First-principles data

Task: estimate the RPBE result for α-SSn (remark: of the electrons alone, at long wavelengths).
Answer: refr. index 3.01 and birefringence 0.274
In the lab, SSn (Pnma) shows a refractive index of 3.6 (single crystal, doped, infrared reflectivity).